First-principles data

Compound; Symmetry; Case; Theory; Remark; Result; experimental value
Y₃AgS₃TeSe; P6̄, no. 174; -; DFT (PBEsol); -; ΔEf -1.15 eV per atom; -
GaAl2As3; Cm; Cm order with 44% unlike pairs; r2SCAN+D3(BJ); doubtful: it includes the strain energy of another functional's geometry; total energy minus that of the Cm configuration in which 39% of pairs are unlike 0.207 meV/atom; -
tetradymite-type Sb2SeTe2; R-3m; +2.4% uniaxial strain along [0001]; PBE+D3(BJ); -; mean strain normal to the load axis -0.525 %; -
Ga₂S₂Se; Imm2, no. 44; (100)-plane biaxial strain: +2.4%, cell clamped out of plane; PET-MAD-S 1.6 (machine-learned potential); -; "E_strained − E_unstrained 6.490 meV/atom; direction-averaged in-plane stress σip (positive for tension) 1.747 GPa"; -
Ir6MoSi6; P6/mmm; -; revPBE; -; net magnetization 0.13 μB/atom; -
cubic perovskite PbSnO3; Pm-3m; -; GW (G0W0@PBE); -; computed lowest direct bandgap 3.888 eV; PbSnO3 (Fd-3m): band gap 2.8 eV (powder, UV-vis diffuse reflectance)
SnSi₅C₂Ge₄; Cm, no. 8; -; PET-MAD-S 1.6 (machine-learned potential); -; lowest optical-branch frequency at the BZ center (negative for an imaginary mode) 89.38 cm⁻¹; -
HfSnSiGeO8; I-4m2; -; DFT (PBEsol); -; ΔEf -2.42 eV per atom; -
NbRe; Cmmm; -; BLYP; without LO-TO splitting; ω_max(Γ) 214 cm⁻¹; -
AlGaIn₂N₄; Pm, no. 6; uniaxial strain ε = +2% along [010]; PET-OMat-S (machine-learned potential); -; cell volume per atom 13.7 A^3/atom; -
B₂NP; P3m1, no. 156; -; DFT (PBE); -; cell volume per atom 8.9 A^3/atom; -
NbCrHfN₃; I4mm, no. 107; -; DFT (PBE); -; "calculated density 9.441 g/cm3; mean nearest-neighbour distance 2.086 Å; lattice parameter a 3.121 Å; unit-cell edge length c 13.20 Å; average distance from the Cr site to its 6 nearest neighbors 2.201 Å"; -